Computed values

Ac2MgHfS6 (space group P21/c) was studied in r2SCAN+rVV10, where its density ρ equals 6.01 g/cm^3, its energy relative to the most stable decomposition products equals -17 meV/atom and its cohesive energy E_c equals 5.68 eV/atom.
Within r2SCAN+U+rVV10, Cu2(SeO2)(SeO4)2 (space group P1) is found to have a density ρ of 4.20 g/cm^3 and an energy relative to the most stable decomposition products of 67 meV/atom.
monoclinic GaAl2Te3 (space group #12) was studied in HSE06+D3, where its volume equals 29.3 Å³ per atom.
Within DFT-r2SCAN, tetragonal Sc4WRu5 (space group #83) is found to have a calculated energy band gap of 0.00 eV.
tetragonal BaPr2Sc2O7 (space group #136) was studied in r2SCAN+rVV10, without spin-orbit coupling, averaged at 300 K, over all directions, where its avg. m_h* equals 7.23 m0.
Within DFT-PBEsol, orthorhombic ScZrN2 (space group #65) is found to have a shear modulus μ of 177 GPa and a Young's modulus of 428 GPa.
Within DFT-r2SCAN, tetragonal Mg2FeIr2 (space group #139) is found to have a maximum local magnetic moment of 3.43 Bohr magnetons, a volume magnetization μ_0M of 0.00 T, an absolute value of the spin polarization at E_F of 0.00 % and an energy gain of the FM state over the most stable alternative spin configuration of -6 meV per magnetic atom.
Zr18O4N17 (space group C2/m) was studied in DFT-PBEsol, where its compression modulus equals 199 GPa.
rhombohedral K2Ga7Te (space group #166) was studied in r2SCAN+rVV10, where its magnetic moment per atom equals 0.00 μB/atom.
Within DFT-r2SCAN, orthorhombic Ag2Te2O7(100) surface (space group #74) is found to have a surface energy γ of 0.79 J/m2.
Experimentally, CuTe (Pmmn) has a volume of 21.37 Å³/atom (diffraction). trigonal copper monotelluride (CuTe) (space group #156) was studied in r2SCAN+D4, where its volume equals 23.7 Å³ per atom.
Within DFT-HSE06, triclinic Li2SrMo6Se6S2 (space group #1) is found to have a calculated direct band gap of 2.11 eV.